With HSE06 hybrid DFT, we obtain for HfSnS2 in R-3m a formation energy of -1.2 eV per atom.
With r2SCAN meta-GGA, we obtain for CoPdNi4 in F-43m an elastic constant C44 of 79.87 GPa, a largest spin moment on one atom of 2.256 μB, a Poisson's ratio (Hill average) of 0.301, a longitudinal speed of sound in a polycrystal of 4.846 km/s, a transverse speed of sound in a polycrystal of 2.587 km/s and an elastic Debye temperature of 379.4 K.
Calculations on graphite (carbon) in P6_3/mmc (shear strain of +1.2% between the [11-20] and [0001] directions) with GFN1-xTB (tight binding) yield an energy relative to the unstrained cell of 0.003 meV/atom and a shear stress of 0.011 GPa.
Calculations on orthorhombic NiGe in Pnma (+1.6% biaxial strain in the (010) plane) with mBEEF yield a density of states within about 0.2 eV of the Fermi level of 0.315 states/eV per atom.
With r2SCAN+D3(BJ), we obtain for β-divanadium pentoxide (+2.4% [100] uniaxial strain) (remark: without LO-TO splitting) a highest zone-center phonon frequency of 1101 cm⁻¹. Experiment gives unstrained V2O5 (P21/m) a highest zone-centre phonon of 1017 cm⁻¹ (powder, Raman spectroscopy).
With r2SCAN+D3(BJ), we obtain for RePtMo2S8 in P-6m2 a volume of 18 Å³ per atom.
With HSE06 hybrid DFT, we obtain for PbZn3Hg2S5Se in Cm a theoretical smallest direct gap of 1.738 eV.
Calculations on Ta2CTe2 in R-3m with DFT-LDA yield a density of states within about 0.2 eV of the Fermi level of 0.235 states/eV per atom.